{"compound": "GeSnO3", "space_group": "Amm2", "method": "DFT (PBE)", "remark": "without LO-TO splitting", "highest phonon wavenumber at q = 0 (without LO–TO splitting) [cm^-1]": 658}
{"compound": "Ag1 Cu1 Pd2", "space_group": "No. 12", "method": "PET-OMat-S (machine-learned potential)", "remark": "without LO-TO splitting", "highest phonon wavenumber at q = 0 (without LO–TO splitting) [cm^-1]": 212}
{"compound": "Nb1 Sc1 Si2", "space_group": "No. 31", "system": "+2.4% biaxial strain in the (010) plane, other dimensions held", "method": "DFT (PBEsol)", "remark": "without LO-TO splitting", "highest phonon wavenumber at q = 0 (without LO–TO splitting) [cm^-1]": 394}
{"compound": "tetradymite-type Sb2SeTe2", "measured": "highest zone-centre phonon 168 cm⁻¹ (rhombohedral tetradymite-type, 300 K, polarised micro-Raman)", "method": "PBE+D3(BJ)", "remark": "without LO-TO splitting", "highest phonon wavenumber at q = 0 (without LO–TO splitting) [cm^-1]": 179}
{"compound": "La1 Rb1 S2", "space_group": "No. 166", "system": "+1.6% uniaxial strain along [0001]", "method": "DFT (PBEsol)", "remark": "without LO-TO splitting", "highest phonon wavenumber at q = 0 (without LO–TO splitting) [cm^-1]": 238}
{"compound": "Al1 Au3 Ge1 La1", "space_group": "No. 10", "method": "PET-OMat-S (machine-learned potential)", "remark": "without LO-TO splitting", "highest phonon wavenumber at q = 0 (without LO–TO splitting) [cm^-1]": 282}
{"compound": "Ge7 Si1", "space_group": "No. 38", "method": "PET-OMAD-S (machine-learned potential)", "remark": "without LO-TO splitting", "highest phonon wavenumber at q = 0 (without LO–TO splitting) [cm^-1]": 375}
{"compound": "Ge (germanium)", "space_group": "No. 194", "measured": "Ge (diamond, Fd-3m): highest zone-centre phonon 300.6 cm⁻¹ (Raman)", "method": "DFT (PBEsol)", "remark": "without LO-TO splitting", "highest phonon wavenumber at q = 0 (without LO–TO splitting) [cm^-1]": 118}